DFT results

CaTe₃O₈ (space group C2/c) / HSE06 / a 12.67 Å / lattice constant b 5.746 Å / lattice parameter c 9.981 Å / angle between the a and c axes of the conventional cell 115.8 degrees; vs measured: a = 12.576 Å (single crystal, single-crystal X-ray diffraction, on the paper's own axes)
Sr2SnO4 (space group P42/ncm), Ag substituting for Sr, 1 in 8 / r²SCAN+D3(BJ)-ATM / ΔE_sub 7.40 eV
Rb₃PoH (space group R-3m), Po-site Se (Se_Po), on 1 of 7 sublattice sites / r²SCAN / theoretical maximum gap around the Fermi energy 2.670 eV / theoretical E_gap (HOMO-LUMO) 2.670 eV
AgAuS2 (space group P21/c) / HSE06 / a 6.295 Å / lattice constant b 8.922 Å / lattice parameter c 6.469 Å / angle between the a and c axes of the conventional cell 109.6 degrees
VMoF₆ (space group R-3), neutral vanadium vacancy (Vac_V), 32-atom simulation cell / r²SCANh / theoretical maximum gap around the Fermi energy 1.223 eV / theoretical E_gap (HOMO-LUMO) 1.223 eV / total spin magnetic moment of the cell 15 μ_B / largest atomic spin magnetic moment 1.972 μ_B
Sr₄Mg₃ (space group Cmmm), Mg-site Ag (Ag_Mg), on 1 of 12 sublattice sites / r²SCAN / density of states within about 0.4 eV of the Fermi energy 1.007 states/eV per atom
CaPb2O2Cl2 (space group C2/m), sheet, 2 layers / rVV10 / CBM depth below vacuum 3.58 eV
β-NaFeO2-type LiInS₂, (100) face, 3.4 Å thick film / MVS / VBM depth below vacuum 6.52 eV
YbAl3, (311) film, about 8 Å thick, with Ga for the outermost Al / r²SCAN / density of states within about 0.2 eV of the Fermi energy 0.772 states/eV per atom
Ni3Cu2Al5 (space group Cmmm) / EAM (force field) (remark: doubtful: it relaxed to a cell whose proportions differ from the given one's by over 8%) / cell volume per atom 14.0 Å³ per atom
CdSiP₂ chalcopyrite / HSE06 / theoretical lowest direct band-gap energy E_dir 2.015 eV; vs measured: smallest direct gap 2.65 eV (chalcopyrite, 293 K, thermoreflectance)
A15 Nb3Pt (space group Pm-3n), Gd substituting for Nb, 1 in 24 / r²SCAN / density of states within about 0.4 eV of the Fermi energy 0.966 states/eV per atom / spin polarisation of the electronic states near the Fermi level 0.07 % / total spin magnetic moment of the cell 6.656 μ_B / largest atomic spin magnetic moment 7.089 μ_B
CoTi₂S₄ (space group C2/m), (010) face, 6.6 Å thick film / vdW-DF3-opt1 / E_vac − EF 5.03 eV
ZrPtSSe3 (space group Pm) / rVV10 / K0 41 GPa
ordered AgTe₀.₅S₀.₅ (space group Cmc2₁), (100) face, 8.9 Å thick film / r²SCAN+rVV10 / VBM depth below vacuum 5.10 eV
BaZnO₂ (space group Cmcm), neutral interstitial O (Oᵢ), vs. pure elements, 32 atoms/cell / SevenNet-0+D3(BJ) (machine-learned potential) / energy of formation 0.36 eV
CaPS3 (space group C2/m) / rev-vdW-DF2 (remark: without LO-TO splitting) / maximum zone-center phonon frequency (no LO-TO splitting) 543 1/cm
LaZrSi (space group P4/nmm), (100) surface, 8.5 Å film / PBEsol / E_vac − EF 2.99 eV
MoCoGa (space group F-43m), Mo-site W (W_Mo), on 1 of 8 sublattice sites / SCAN+rVV10 (remark: doubtful: it includes the strain energy of another functional's geometry) / ΔE_sub 0.22 eV
YNi₄In (space group F-43m), Ni-site Co (Co_Ni), on 1 of 16 sublattice sites / HSE06 / density of states within about 0.4 eV of the Fermi energy 0.385 states/eV per atom / spin polarisation of the electronic states near the Fermi level 3.54 % / largest atomic spin magnetic moment 1.911 μ_B
Cs₂Cu₃SnF₁₂ (space group R-3m), neutral Cu vacancy (V_Cu), vs. pure elements, 36 atoms/cell / PBEsol (remark: not the ground state; doubtful) / energy of formation 2.49 eV
Y₅GaSe₄ (space group I4/m) / r²SCAN / density of states within about 0.4 eV of the Fermi energy 0.321 states/eV per atom
HfRuFeGa (space group F-43m) / r²SCAN / a 6.142 Å / mass per unit volume 11.62 g/cm3 / mean nearest-neighbour distance 2.659 Å / minimum distance between any two atoms 2.659 Å
Ga7N2P3As2 (space group P1), neutral Ga vacancy (site 6 of 7), 28-atom cell, from the pure elements / r²SCAN+D3(BJ) / energy of formation 4.34 eV
BeCu₂Br₄ (space group I-42m), (100) face, 8.4 Å thick film / HSE06 / VBM depth below vacuum 6.90 eV
Hf3ZrS7Te (space group Pm) / HSEsol (remark: doubtful: the average over energy may be far from the value at the Fermi level itself, and can even change the other way) / density of states within about 0.4 eV of the Fermi energy 0.070 states/eV per atom
Nb₂WCu₂Al₄ (space group Cm) / r²SCAN / average nearest-neighbor distance around W (CN = 14) 2.801 Å / average nearest-neighbor distance around Nb (CN = 14) 2.893 Å
RbBr4 (space group P1), I substituting for Br (site 1 of 8), 1 in 24 / B1WC / theoretical maximum gap around the Fermi energy 2.952 eV / theoretical E_gap (HOMO-LUMO) 2.952 eV
In₂Se₅ (space group I4/m) / PET-MAD-S 1.6 (machine-learned potential) / min. optical phonon freq. at Γ (imag. as negative) 46.86 1/cm
Ga₃Al₅N₇As (space group Cm), neutral N vacancy (V_N) (site 6 of 7), 32-atom simulation cell / HSE06 / density of states within about 0.4 eV of the Fermi energy 0.070 states/eV per atom
MoOBr₄ (space group I4), O-site N (N_O), on 1 of 5 sublattice sites / rVV10 / ΔE_sub 3.56 eV
Co₅Ga₄Ge (space group P4/mmm), (110) face, 8.0 Å thick film / r²SCAN (remark: doubtful) / E_vac − EF 4.84 eV